LiNiSbO4 (Imma) / r²SCAN+U / enthalpy of formation: -1.74 eV/atom
orthorhombic ScInS<sub>3</sub> (Cmc2<sub>1</sub>) / r²SCAN / high-frequency dielectric constant: 5.93 / wavenumber of the lowest optical phonon at the Γ point: 46 cm^-1 / highest optical phonon frequency for q → 0 including the nonanalytic term: 402 cm^-1 / mean polar phonon frequency: 218 cm^-1
DyNi4P2 (P42/mnm) / r²SCAN / ρ: 8.59 g/cc / decomposition energy (negative if stable): 7 meV per atom / total DOS at the Fermi energy: 0.71 per eV per atom
monoclinic BaBi<sub>2</sub>O<sub>4</sub> (C2/m) / HSE06, on the structure from r²SCAN+rVV10 / ion-clamped dielectric constant from the HSE06 hybrid functional: 4.47
monoclinic AsSeS (C2/m) / HSE06 with spin-orbit coupling / signed inversion gap at the HSE06 level (positive if normal, negative if inverted): 1.12 eV / HSE06 band gap including spin–orbit coupling: 0.42 eV / HSE06 topologically non-trivial gap: 0.00 eV
orthorhombic Sm(OH)<sub>2</sub>Cl (Pnma) / HSE06+D3 / ρ: 5.09 g/cc / decomposition energy (negative if stable): -41 meV per atom [lab value: Sm(OH)2Cl (P21/m): density = 4.93 g/cm³ (single crystal, X-ray density, X-ray diffraction)]
rhombohedral CdSn<sub>2</sub>As<sub>2</sub> (R-3m) / the Boltzmann equation for a metal (r²SCAN, scaled by Ziman's formula, with PBEsol's spin-orbit correction) / ρ<sub>ph</sub>(77 K) from Ziman's formula (r2SCAN, with any SOC correction): 4.62 μΩ·cm
monoclinic Sc<sub>6</sub>Sb<sub>5</sub>S (C2/m) / r²SCAN / bulk modulus: 73 GPa
rhombohedral Y<sub>2</sub>Ni<sub>2</sub>Se (R-3m), (01-18) facet / r²SCAN / surface energy: 1.17 J m⁻²
monoclinic InAlTe<sub>3</sub> (Cc) / HSEsol / ε(0): 11.2
Zn3BeS4 (I-42m), temperature: 300 / r²SCAN / κ<sub>ph</sub> ∥ c (300 K, BTE, r2SCAN): 19.68 W/(m·K)
monoclinic Co<sub>19</sub>Si<sub>8</sub>B<sub>4</sub> (C2) / r²SCAN / site magnetic moment (max.): 1.11 Bohr magnetons / saturation magnetisation μ_0M_s: 0.61 T / magnitude of the spin polarisation P at the Fermi energy: 5 % / energy of the lowest non-ferromagnetic order relative to the ferromagnetic state: 23 meV per magnetic atom
rhombohedral Fe<sub>3</sub>Ga<sub>2</sub> (R-3m) / r²SCAN+DMFT at 600 K with a fixed double counting / relative change in ρ at one-tenth of the assumed scattering rate: 3 % / DMFT-calculated κ<sub>el</sub> at 600 K: 8.8 W/(m·K)
chalcopyrite ZnSiAs<sub>2</sub> / r²SCAN with independent particles and HSE06's gap, where absorption reaches 1 per μm (remark: 0.33 eV above the gap) / photon energy at α = 1 × 10⁴ cm⁻¹: 2.11 eV
tetragonal Y<sub>2</sub>ZrN<sub>3</sub> (I4/mmm) / r²SCAN / enthalpy of formation: -1.94 eV/atom
tetragonal Ru<sub>8</sub>Rh (I4/mmm) / r²SCAN / atomic volume: 13.6 Å3/atom
monoclinic CuBSeS (Cc) / Boltzmann equation in the hybrid HSE06 / relative weight of the Wigner coherence term in κ<sub>lat</sub> at 300 K (BTE with the HSE06 hybrid functional): 1.84 % / anisotropy factor κ<sub>lat</sub>(max)/κ<sub>lat</sub>(min) at T = 300 K from the BTE with the HSE06 hybrid functional: 1.24 / HSE06 lattice thermal conductivity along the least conductive direction at 300 K: 6.41 W/(m·K) / average phonon linewidth as a percentage of frequency at 300 K from a BTE calculation at the HSE06 level: 1.78 % / average κ<sub>L</sub> at 300 K (HSE06, BTE): 7.17 W/(m·K)
trigonal Er<sub>2</sub>Pd<sub>3</sub>In (P-3m1) / phonons alone in r²SCAN, at 300 K / conduction-electron mean free path at 300 K calculated with r2SCAN plus any correction for spin-orbit interaction: 4.9 nm / r2SCAN electron-phonon resistivity at 300 K, SOC-corrected where applicable: 32.24 μΩ·cm
monoclinic SrCaYRuO<sub>6</sub> (P2<sub>1</sub>), (10-1) facet / r²SCAN / surface energy: 1.28 J m⁻²
tetragonal Ta<sub>2</sub>CrB<sub>2</sub> (P4/mbm), (211) facet, spin polarisation off / r²SCAN / surface energy: 3.75 J m⁻²
orthorhombic NiTe<sub>2</sub>O<sub>5</sub> (Pnma) / r²SCAN+U / calculated E<sub>P</sub> at the smallest direct gap: 0.50 eV / calculated absorption onset relative to the band gap: 0.06 eV / birefringence at 589 nm: 0.176 / real refractive index (589 nm): 2.33
LiInMo2O8 (C2/c) / r²SCAN / bulk modulus: 122 GPa
rhombohedral BiFeO<sub>3</sub> / r²SCAN (remark: without scattering by spins) / phononic thermal conductivity κ<sub>ph</sub> parallel to the crystallographic a axis at 300 K from the BTE at the r2SCAN level: 3.55 W/(m·K) / b-axis lattice thermal conductivity at 300 K from the Boltzmann transport equation with r2SCAN: 3.55 W/(m·K) / κ<sub>ph</sub> ∥ c (300 K, BTE, r2SCAN): 3.40 W/(m·K) / lattice contribution to the thermal conductivity at 300 K (directional average, single isotope per element, r2SCAN + BTE): 3.50 W/(m·K) / phonon thermal conductivity κ<sub>ph</sub> in the direction where it is highest, from the Boltzmann equation with r2SCAN at 300 K: 3.55 W/(m·K) [lab value: thermal conductivity = 2.17 W/(m K) (295 K, optothermal Raman thermometry)]
wurtzite-derived Zn<sub>2</sub>PN<sub>3</sub> / HSE / calculated minimum direct energy gap: 4.97 eV
orthorhombic K<sub>2</sub>NiP<sub>2</sub> (Cmcm) / Boltzmann equation in the hybrid HSE06 / relative weight of the Wigner coherence term in κ<sub>lat</sub> at 300 K (BTE with the HSE06 hybrid functional): 10.40 % / anisotropy factor κ<sub>lat</sub>(max)/κ<sub>lat</sub>(min) at T = 300 K from the BTE with the HSE06 hybrid functional: 1.84 / lowest directional lattice thermal conductivity at 300 K from the Boltzmann transport equation with HSE06: 1.02 W/(m·K) / average phonon linewidth as a percentage of frequency at 300 K from a BTE calculation at the HSE06 level: 2.91 % / average lattice thermal conductivity at 300 K (HSE06): 1.39 W/(m·K)
monoclinic Pt<sub>5</sub>Ge<sub>2</sub> (C2/c) / r²SCAN / magnetic moment: 0.00 μB per atom
zinc-blende CdTe / HSEsol / ε(0): 10.0 [lab value: static permittivity = 10.3 (zincblende, low frequency)]
In2Se2S (P61) / HSE / calculated minimum direct energy gap: 2.14 eV / calculated band gap with SOC: 2.05 eV / ρ: 4.84 g/cc / decomposition energy (negative if stable): 2 meV per atom
Ac2MnO5 (Pnma) / HSE / calculated minimum direct energy gap: 4.00 eV
rhombohedral Ra<sub>3</sub>Cr<sub>2</sub>Se<sub>6</sub> (R-3c) / r²SCAN / magnetic moment: 0.00 μB per atom
SrBi3O6 (R-3) / r²SCAN / spectral width of the hyperbolic region: 1.00 eV / C* (CIE L*C*h): 4 / L*: 49 / a*: 3 / CIE b*: 3.1 / planar-surface α<sub>s</sub>: 77 %
SrRuSi2 (P21/m) / r²SCAN / enthalpy of formation: -0.62 eV/atom